Simulation summary

1. Al₃GaPAsSb₂ in Amm2: DFT (r2SCAN) cell volume per atom 25.3 A^3/atom
2. Tl₃NbSe₄ (thallium niobium selenide) in I4̄3m: r2SCAN-L cell volume per atom 31.7 A^3/atom
3. Ti2CuNi3Al2 in P-4m2: hybrid DFT (HSE06) cell volume per atom 12.7 A^3/atom
4. BaSr₂CaSe₄ (barium strontium calcium selenide) in Cmmm, biaxially strained by +1.5% in the (010) plane: PET-OMAD-S (machine-learned potential) cell volume per atom 30.7 A^3/atom
5. YCo2Ag in P4/mmm: MACE-MPA-0 (machine-learned potential) cell volume per atom 16.2 A^3/atom
6. Li₂BaSbP in I4mm: PET-OMat-S (machine-learned potential) cell volume per atom 23.9 A^3/atom
7. SrFeCoSi2 in I-4m2, +0.75% biaxial strain in the (001) plane: MS-B86bl cell volume per atom 17.0 A^3/atom
8. C54 TiSi₂, biaxially strained by +1.6% in the (100) plane: DFT (PBEsol) cell volume per atom 14.2 A^3/atom [observed: unstrained TiSi2 (Fddd): volume 14.14 Å³/atom (diffraction)]